First-principles data

With SCAN, we obtain for black arsenic a theoretical band-gap energy of 0.00 eV. In the lab, it shows a band gap of 0.29 eV (quoted from a scanning tunnelling study).